formula & symmetry & system & measured & method & remark & result \\
\hline
Sc3InAlN5 & Cm & +3.6% biaxial strain in the (100) plane, other dimensions held & - & r2SCAN & - & ⟨d$_{NN}$⟩ 2.195 angstrom; shortest N–neighbor distance in the first coordination shell 2.149 angstrom; first-shell N bond distance (max.) 2.466 angstrom \\
rock-salt LiF & - & - & volume 8.17 Å³/atom (diffraction) & LDA & - & cell volume per atom 7.4 Å3/atom \\
VBiTe$_4$ & P2/m & - & - & PBE+D3(BJ) & - & E$_{form}$ -0.14 eV per atom \\
MnBaSb$_2$ & I4/mmm & -0.75% uniaxial strain along [110] & MnBaSb2 (I4/mmm): ordered moment 3.95 μB (for Mn, at 4 K, by neutron diffraction, on a single crystal) & HSE06 & - & largest on-site spin moment 4.335 μ_B \\
beta-ZrSi & - & -2.25% biaxial strain in the (010) plane & - & r2SCAN & - & electronic density of states near the Fermi level (within about 0.2 eV) 0.255 states/eV per atom \\
Cd$_3$PbSe$_4$ & Cm & +1.2% biaxial strain in the (100) plane & - & LDA & doubtful: the k-points may have missed a band edge, or a crossing of bands & electron effective mass 0.28 m_0 \\
ZnCdSeTe & P3m1 & - & - & PET-MAD-S 1.6 (machine-learned potential) & - & cell volume per atom 28.7 Å3/atom \\
GeS & - & 2D slab, +0.75% biaxial strain in its plane & - & PBE+D3(BJ) & - & calculated E$_g$ (direct) 1.819 eV \\
Si4C3Ge & P-43m & - & - & PBE & - & lattice parameter a 4.685 angstrom; mass density 3.569 g/cc; ⟨d$_{NN}$⟩ 2.004 angstrom \\
LaAgKCsCl$_6$ & F$\bar{4}$3m & - & - & r2SCAN & - & mass density 3.223 g/cc; ⟨d$_{NN}$⟩ 2.939 angstrom; lattice parameter a 10.92 angstrom; mean distance d$_{avg}$ of the 6 nearest atoms from the La site 2.757 angstrom \\
ψ-In$_2$Au$_3$ & - & -1% biaxial strain in the (0001) plane & - & MACE-MPA-0 (machine-learned potential) & - & ΔE vs. the undeformed cell 1.409 meV per atom; average in-plane stress (σ$_{xx}$ + σ$_{yy}$)/2 (tensile > 0) -1.024 GPa \\
AuBe5-type Cu$_5$Lu & - & +2% biaxial strain in the (001) plane & - & PBEsol & - & mass density 9.838 g/cc; ⟨d$_{NN}$⟩ 2.544 angstrom; shortest Cu–neighbor distance in the first coordination shell 2.409 angstrom; first-shell Cu bond distance (max.) 3.001 angstrom; strain perpendicular to the (001) plane -2.327 % \\
GeWO$_5$ & Amm2 & - & - & PBE & - & mass density 6.253 g/cc; ⟨d$_{NN}$⟩ 1.871 angstrom; lattice parameter a 3.727 angstrom; b 3.756 angstrom; c-axis length 12.77 angstrom; mean distance d$_{avg}$ of the 5 nearest atoms from the Ge site 1.911 angstrom \\
cubic SrZrO3 & Pm-3m & at 2.5 GPa & - & LAK & doubtful & hole effective mass m$_h$* harmonically averaged over directions 1.293 m_0 \\
AlInYN$_3$ & P2$_1$ & - & - & SevenNet-l3i5 (machine-learned potential) & - & B$_0$ 139 GPa \\
Ta$_5$ZrC$_6$ & P2/m & -3% biaxial strain in the (001) plane & - & PBEsol & - & lattice parameter a 5.316 angstrom; b 3.071 angstrom; c-axis length 7.924 angstrom; mass density 13.71 g/cc; ⟨d$_{NN}$⟩ 2.196 angstrom; shortest Ta–neighbor distance in the first coordination shell 2.181 angstrom \\